Simulation summary

Formula	Symmetry	System	Method	Remark	Result	measured
In₇Te₁₀	R32	v_Te (q = 0) (site 5 of 5), 34-atom cell	PBEsol	-	average outward displacement of the defect's nearest neighbors -0.507 Å; maximum change in position of a host atom 0.565 Å	-
TeSe	P2	Cuᵢ (q = 0), 24-atom cell, Se-rich	PET-MAD-S 1.6 (machine-learned potential)	doubtful: it includes the strain energy of another functional's geometry	defect formation enthalpy ΔH_f 0.41 eV	-
Ba₂BiPbO₆	C2/m	-	PBEsol	-	mean density of states in a window of roughly ±0.4 eV centred on E_F 0.099 states/eV per atom	-
(10-10) NiAs-type PtPb surface	-	15.2 Å film	LDA	-	vacuum work function 4.33 eV	-
PdNiSi₂	-	(010)-cut slab, about 12 Å thick (on the ordered crystal's own axes), with Ir for the outermost Pd	optB88-vdW	-	vacuum work function 4.45 eV	-
TaNb₅N₆	R32	-	revPBE	-	mean density of states in a window of roughly ±0.4 eV centred on E_F 0.113 states/eV per atom	-
Al₂NP	P3m1	-	PET-OMAD-S (machine-learned potential)	-	C44 34.07 GPa; Poisson's ratio ν_H in the Hill approximation 0.320; theoretical Vickers hardness (H_v, empirical model) 6.797 GPa; polycrystalline longitudinal sound velocity 7.872 km s⁻¹; polycrystalline transverse sound velocity 4.049 km s⁻¹; Debye temperature Θ_D from the average sound velocity 547.9 K	-
(100) AlWMo surface	I4mm	6.5 Å film	PBEsol	-	specific surface energy 3.10 J m⁻²	-
(001) ordered PtGe₀.₅Si₀.₅ surface	P2₁/c	3.7 Å film	LDA	-	vacuum work function 5.11 eV	-
Li₄SrN₂	I4₁/amd	-	WC	without LO-TO splitting	maximum zone-center phonon frequency (no LO-TO splitting) 748 cm⁻¹	-
ordered Na₀.₅Li₀.₅Ta₀.₅Nb₀.₅O₃	R3	-	LDA	-	orientationally averaged effective hole mass (harmonic average) 2.333 m₀; Voigt–Reuss–Hill shear modulus 78.78 GPa; VRH Young's modulus 197.8 GPa; C11 240.3 GPa; C12 64.55 GPa; C13 89.82 GPa	-
Hf₂CoAuSn₂	R3m	Fe_Co, 1 in 4	PBEsol	-	cell parameter a 4.391 Å; cell length c 21.54 Å; average distance from the impurity site to the 8 nearest atoms 2.609 Å; atomic volume change ΔΩ/Ω_0 0.361 %	-
D022 VNi3	I4/mmm	(100) surface, 8.7 Å film	r2SCAN	-	vacuum work function 4.76 eV	-
TiVO4	P-421m	(100) surface, 9.1 Å film	PBEsol	-	specific surface energy 0.70 J m⁻²	-
Ga2AlAsSb2	I-4m2	(100) surface, 10.7 Å film	PBE+D3(BJ)	-	vacuum work function 4.28 eV	-
(010) VCoSi surface	Pnma	3.5 Å film	LDA	doubtful: it includes the strain energy of another functional's geometry	specific surface energy 2.98 J m⁻²	-
Zn₂HgSeTe₂	P3m1	Zn_Hg (q = 0), 24-atom cell	PBEsol	-	average outward displacement of the defect's nearest neighbors -0.156 Å; maximum change in position of a host atom 0.187 Å	-
Bi8TeSe3	P3m1	In substituting for Bi (site 6 of 8), 1 in 32	PBE+D3(BJ)	-	mean density of states in a window of roughly ±0.4 eV centred on E_F 0.442 states/eV per atom	-
willemite-II Si3N4	I-43d	Ge substituting for Si, 1 in 12	HSE06@PBE	-	computed largest spacing between adjacent energy levels near the Fermi level 5.168 eV; computed energy of the lowest unoccupied state relative to the highest occupied state 5.168 eV	undoped Si3N4 (amorphous): band gap 5.0 eV (298 K)
ZrSi3O8	Cmmm	(100) surface, 9.1 Å film	rigid-ion Morse (force field)	-	specific surface energy 2.02 J m⁻²	-
SeS₅	C2	-	PBE+D3(BJ)	-	mean atomic volume 23.9 Å3/atom	-
ordered CdS₀.₅Se₀.₃₇₅Te₀.₁₂₅	Pm	-	HSE06+D3(BJ)	-	computed electronic band gap 1.05 eV	-
Cu2GaAlO4	P-3m1	neutral Cu-on-Al antisite, under -1.2% of biaxial strain in the (0001) plane, 32-atom cell	B3LYP	-	computed largest spacing between adjacent energy levels near the Fermi level 1.592 eV; computed energy of the lowest unoccupied state relative to the highest occupied state 0.956 eV; total spin magnetic moment of the cell 2 μ_B; largest atomic spin magnetic moment 0.908 μ_B	undoped CuAl0.5Ga0.5O2 (alloy, R-3m): band gap 2.84 eV (optical absorption)
Cs2SnI6	Fm-3m	-	PET-MAD-S 1.6+D3(BJ) (machine-learned potential)	-	mean atomic volume 43.0 Å3/atom	volume 43.67 Å³/atom (293 K, diffraction)